1. orthorhombic Ba1 Cu1 P2 Sr1 (Cmc2_1, no. 36), +1% biaxial strain in the (001) plane: r2SCAN meta-GGA longest distance from Sr to its first shell of neighbours 3.421 Å, strain normal to the (001) plane -1.310 %
2. tetragonal Ir1 O4 W1 (I4_1md, no. 109), +1.6% uniaxial strain along [100]: r²SCAN+rVV10 density of states within about 0.4 eV of the Fermi level 0.496 states/eV per atom
3. orthorhombic Al1 Cu2 In1 Se4 (Ama2, no. 40): r2SCAN meta-GGA density 5.262 g/cm³, mean distance to the nearest neighbour 2.423 Å, lattice constant a 8.065 Å, lattice constant b 8.082 Å, lattice constant c 11.33 Å
4. tetragonal In5 N2 P2 Sb1 (I-4m2, no. 119): PET-OMat-S (machine-learned potential) volume 23 Å³/atom
5. cubic ordered Mg0.5Zn0.5Pd (Pm-3m, no. 221): r2SCAN meta-GGA formation energy -0.7 eV/atom
6. orthorhombic Mo1 Nb2 O8 (Cmm2, no. 35): PET-MAD-S 1.6 (machine-learned potential) lowest optical phonon at the zone centre (negative if imaginary) -302.0 cm⁻¹
7. tetragonal Ag3 Al4 Ba2 Li1 (P-4m2, no. 115): PET-OMat-S (machine-learned potential) formation energy -0.2 eV/atom
8. orthorhombic Al4 Co4 Ta1 Ti3 (Pmm2, no. 25), -0.5% biaxial strain in the (001) plane: r2SCAN meta-GGA lattice constant a 3.649 Å, lattice constant b 3.709 Å, lattice constant c 12.03 Å, density 6.815 g/cm³, mean distance to the nearest neighbour 2.603 Å, shortest distance from Ta to its first shell of neighbours 2.603 Å
9. tetragonal Nb1 Sb1 Ti2 (P4/mmm, no. 123): PET-OMat-S (machine-learned potential) formation energy -0.3 eV/atom
10. monoclinic Ca1 Fe1 N2 Sr1 (C2/m, no. 12), -1.5% uniaxial strain along [100]: GGA-PBEsol hole mass (harmonic mean over directions) 0.914 m_e, largest spin moment on one atom 2.080 μB, energy relative to the unstrained cell 0.550 meV/atom, uniaxial stress, positive in tension -0.570 GPa
11. NiS2 (R-3m): DFT-LDA volume 16 Å³/atom; vs observed: NiS2 (Pa-3): volume = 15.24 Å³/atom (135 K, diffraction)
12. cubic O6 Pb2 Sb1 Y1 (Fm-3m, no. 225): MACE-MPA-0 (machine-learned potential) formation energy -2.0 eV/atom
13. cubic Au1 Cl6 Cs2 Rh1 (Fm-3m, no. 225): GGA-PBEsol volume 25 Å³/atom
14. tetragonal Ag1 Ni1 Rh4 Zn6 (I4/mmm, no. 139): r2SCAN meta-GGA density 10.01 g/cm³, mean distance to the nearest neighbour 2.570 Å, lattice constant a 4.262 Å, lattice constant c 17.73 Å, mean distance from the Ag site to its 8 nearest neighbours 2.616 Å
15. PrRhSi (P4/nmm): PET-OMat-S (machine-learned potential) (remark: without LO-TO splitting) highest zone-center phonon frequency 321 cm-1
16. HgFeRh4Al2 (P4/mmm): r2SCAN meta-GGA net magnetic moment 0.6 μB/atom
17. MgBi2O6 (P-421m): SevenNet-0 (machine-learned potential) shear modulus (Hill average) 43.38 GPa, Young's modulus (Hill average) 115.0 GPa, elastic constant C11 135.9 GPa, elastic constant C12 93.71 GPa, elastic constant C13 83.55 GPa, elastic constant C33 206.5 GPa
18. monoclinic Hf1 Si8 Ti2 Zr1 (Pm, no. 6), +0.8% biaxial strain in the (100) plane: SevenNet-l3i5 (machine-learned potential) energy relative to the unstrained cell 1.190 meV/atom, mean in-plane stress, positive in tension 1.528 GPa
19. Zr5S4Se6 (P3m1): LC-ωPBE computed smallest direct gap 6.376 eV
20. cubic Ru3 Ta1 (Pm-3m, no. 221): PET-OMat-S (machine-learned potential) bulk modulus 257 GPa
21. monoclinic Ca2 Cu3 O6 Ru1 (C2/m, no. 12), on the lattice of Ca2RuAg3O6: r2SCAN meta-GGA density of states within about 0.4 eV of the Fermi level 0.637 states/eV per atom
22. tetragonal Ru1 Sc1 Sn5 (P4/mmm, no. 123): GGA-PBEsol density of states within about 0.2 eV of the Fermi level 0.515 states/eV per atom, shear modulus (Hill average) 25.45 GPa, Young's modulus (Hill average) 69.36 GPa, elastic constant C11 115.1 GPa, elastic constant C12 70.26 GPa, elastic constant C13 68.39 GPa
23. tetragonal Au1 Cu9 Sn2 (P4/mmm, no. 123): GGA-PBEsol density of states within about 0.4 eV of the Fermi level 0.296 states/eV per atom, shear modulus (Hill average) 52.26 GPa, Young's modulus (Hill average) 139.7 GPa, elastic constant C11 193.9 GPa, elastic constant C12 107.6 GPa, elastic constant C13 124.3 GPa
24. trigonal Al1 Au6 La2 (P-3m1, no. 164), +1.6% uniaxial strain along [0001]: MACE-MPA-0 (machine-learned potential) energy relative to the unstrained cell 0.717 meV/atom, uniaxial stress, positive in tension 0.631 GPa